Computed values

Compound; Symmetry; Case; Method; Theoretical Eg [eV]; experimental value
Na3HF2; Immm; uniaxial strain ∥ [001]: +1.6%, transverse dimensions constant; DFT-LDA; 4.21; -
antiperovskite Sc3InN; -; -1% strain applied along the [111] axis; r2SCAN meta-GGA; 0.00; -
N; C2/c; uniaxial strain ∥ [001]: +2%, transverse dimensions constant; TASK; 8.63; N2 (Pa-3): optical gap 8.5 eV (film, 6 K, VUV absorption)
CsRb3Br3I; Amm2; -; DFT (PBEsol); 3.86; -
W3Cr5; P4/mmm; constrained to the V3Cr5 lattice; mBEEF; 0.00; -
Nb4Ir; I4/m; -; DFT-LDA; 0.00; -
Ti2AlAg; P4/mmm; -; DFT-LDA; 0.00; -
IrIn6; P4/mmm; biaxially strained by -3% in the (110) plane; HISS; 0.00; -
Cu3SbSe4; I-42m; -; vdW-DF3-opt1; 0.00; band gap 0.31 eV (300 K, reported gaps scatter widely, probably defects, absorption)
Cu2InGaTe4; I-42m; biaxially strained by +1.5% in the (001) plane; N12; 0.00; Cu2InGaTe4 (alloy, I-42d): band gap 1.27 eV (film, optical absorption)
PbCdSnSe3; P3m1; -; HSE06 hybrid DFT; 0.61; -
Ag4Ge2Te5S; Cm; -; HSE06 hybrid DFT; 0.72; -